Simulation summary

1. zinc-blende InP in F-43m, -0.75% uniaxial strain along [110]: DFT-PBEsol (remark: without LO-TO splitting) maximum zone-center phonon frequency (no LO-TO splitting) 297 1/cm; vs experimental value: unstrained InP (zinc blende (B3), F-43m): highest zone-centre phonon 306.9 cm⁻¹ (confocal micro-Raman)